DFT results

crystal  symmetry  case  theory  remark  result  lab value
TiNb3S4Se4  No. 156  at 4.5 GPa  r²SCAN+D3(BJ)  doubtful  electronic density of states near the Fermi level (within about 0.4 eV) 0.366 states/eV per atom  -
Sc2Zr3Co2 intermetallic  No. 12  at 4.5 GPa  r2SCAN  -  average volume per atom 18.7 A^3/atom  -
Ti4CrFe3 intermetallic  No. 123  -  PBEsol  -  formation enthalpy -0.33 eV per atom  -
C10H4F2O2S  No. 62  at 3 GPa  r²SCAN+rVV10  -  CBM effective mass 2.03 m_0  -
manganese monoselenide  No. 166  -  LDA  -  highest spin moment of any atom 3.901 Bohr magnetons; hole conductivity effective mass (directional harmonic mean) 0.200 m_0  -
Mo2Zr2S5Te3  No. 156  on the lattice of Mo2W2S5Te3  SOGGA  -  electronic density of states near the Fermi level (within about 0.4 eV) 0.401 states/eV per atom; degree of spin polarisation around E_F 4.07 %; highest spin moment of any atom 0.167 Bohr magnetons  -
Nb5Se4 (niobium selenide)  No. 87  -  SevenNet-l3i5 (machine-learned potential)  -  isotropic shear modulus μ (Hill approximation) 30.20 GPa; VRH Young's modulus 81.69 GPa; elastic constant C11 114.5 GPa; elastic constant C12 93.59 GPa; elastic constant C13 70.73 GPa; elastic constant C33 130.8 GPa  -
Mg3TaO4  Cmmm  -  r2SCAN  -  electronic density of states near the Fermi level (within about 0.2 eV) 0.314 states/eV per atom  -
Sr2Pd4As3 (strontium palladium arsenide)  No. 119  +1% biaxial strain in the (001) plane  r2SCAN  -  average volume per atom 21.1 A^3/atom  -
In5N2As3  R3m  -  SCAN  -  electronic density of states near the Fermi level (within about 0.2 eV) 0.094 states/eV per atom  -
Zn7S5SeTe  No. 160  +0.5% uniaxial strain along [0001]  HSE06  -  computed band gap 1.16 eV  -
HfRhIn5 intermetallic  No. 123  -  r²SCAN-L  -  average volume per atom 21.8 A^3/atom  -
Ba4Al6O12Se  No. 217  -  PBEsol  -  isotropic shear modulus μ (Hill approximation) 37.86 GPa; VRH Young's modulus 98.93 GPa; elastic constant C11 121.8 GPa; elastic constant C12 66.80 GPa; elastic constant C44 46.92 GPa  -
Zr2TiPd2Ni2As4  No. 6  +1.5% biaxial strain in the (001) plane  PBEsol  -  average volume per atom 16.5 A^3/atom  -
Rb2CrCl2Br2  No. 139  spins alternating (001) planes  PBEsol  -  average volume per atom 29.3 A^3/atom  -
Ni6Se (nickel selenide)  No. 166  -  SevenNet-0 (machine-learned potential)  without LO-TO splitting  highest Γ-point phonon frequency 270 cm⁻¹  -
MoWSi4 (molybdenum tungsten silicide)  No. 129  -  PBEsol  -  average volume per atom 13.3 A^3/atom  -
CdRhTe (cadmium rhodium telluride)  No. 216  -  PBEsol+SOC  -  electronic density of states near the Fermi level (within about 0.2 eV) 0.545 states/eV per atom  -
Ca7As3O2  No. 139  -  LDA  -  electronic density of states near the Fermi level (within about 0.4 eV) 0.433 states/eV per atom  -
Ta2NbMo3  R-3m  -  PET-MAD-S 1.6 (machine-learned potential)  -  isotropic shear modulus μ (Hill approximation) 52.42 GPa; VRH Young's modulus 143.4 GPa; elastic constant C11 250.3 GPa; elastic constant C12 144.9 GPa; elastic constant C13 148.4 GPa; elastic constant C33 242.2 GPa  -
AgVO3  C2/m  on the lattice of AgTaO3  HSE06+BSE  -  exciton binding energy (lowest direct state) 0.614 eV; lowest dipole-allowed exciton energy 2.424 eV  -
LaY2Co4Sn2 intermetallic  No. 12  -  PBEsol  -  formation enthalpy -0.37 eV per atom  -
Ag7Zr6F31  R-3  +1% uniaxial strain along [11-20]  PBEsol  -  average volume per atom 12.4 A^3/atom  unstrained Ag7Zr6F31 (R-3): volume 12.61 Å³/atom (diffraction)
BeZnHg3Te5  Pm  -3% biaxial strain in the (001) plane  PBEsol  -  E_strained − E_unstrained 13.83 meV/atom; average in-plane normal stress (+ tensile, − compressive) -2.402 GPa  -